formula  space group  system  theory  average volume per atom [Å^3/atom]  measured
hexagonal HfN  P63/mmc  -  LAK  11.8  HfN (Fm-3m): volume 11.53 Å³/atom (diffraction)
orthorhombic NbSi4TiV2  Pmmm  -  DFT (PBEsol)  13.7  -
monoclinic CdMgO4Zn2  Pm  (100)-plane biaxial strain: +1%  DFT (PBE)  13.4  -
trigonal AuPdSn2  P-3m1  -  PET-MAD-S 1.6 (machine-learned potential)  21.4  -
tetragonal GeO8SiZn4  I-4  uniaxially strained by -0.75% along [001]  rigid-ion Morse (force field)  11.7  -
monoclinic As2BaNi2  C2/m  -  DFT (PBEsol)  19.3  -
orthorhombic AlB2Cr2  Cmmm  (100)-plane biaxial strain: +1%  DFT (PBEsol)  9.4  -
orthorhombic GeSc2SeTe3  Imm2  -  DFT (r2SCAN)  28.0  -
ScInN2  C2/m  +3% biaxial strain in the (001) plane  DFT (PBEsol)  12.3  -
cubic antiperovskite Ca3OSn  -  uniaxially strained by +1.5% along [001]  r²SCAN+rVV10  22.5  unstrained Ca3OSn (Pm-3m): volume 22.59 Å³/atom (diffraction)
Al2GaP3  Cc  +3% biaxial strain in the (001) plane  GFN1-xTB (tight binding)  22.7  -
tetragonal Co4MnNi3  P-4m2  uniaxially strained by -1% along [001]  DFT (PBEsol)  10.6  -
rhombohedral Al3Ga2N5  R3m  -  SevenNet-l3i5 (machine-learned potential)  11.1  -
tetragonal AlBP2  P-4m2  -  DFT (PBE)  16.0  -
NaOH  R3m  -  r²SCAN+D4  9.6  NaOH (P21/m): volume 10.98 Å³/atom (diffraction)
monoclinic In6SSe3Te2  Cm  -  MACE-MPA-0+D3(BJ) (machine-learned potential)  31.4  -
CsKAgTlCl6  P4/nmm  -  DFT (PBEsol)  28.3  -
Ga5SbN4As2  P3m1  -  DFT (PBEsol)  15.1  -
tetragonal KMgN2Sc  P-4m2  -  AM05  19.1  -
orthorhombic GaTa  Cmmm  uniaxially strained by -1.5% along [010]  rSCAN  16.3  -
orthorhombic AlBN2  Amm2  -  vdW-DF-cx  10.2  -
Si  Ia-3  -  EDIP (force field)  18.7  volume 18.26 Å³/atom (diffraction)
hcp Cu  -  (0001)-plane biaxial strain: +1%  EAM (force field)  11.9  unstrained Cu (Fm-3m): volume 11.81 Å³/atom (diffraction)
orthorhombic AuO2  Fmmm  -  rev-vdW-DF2  16.5  -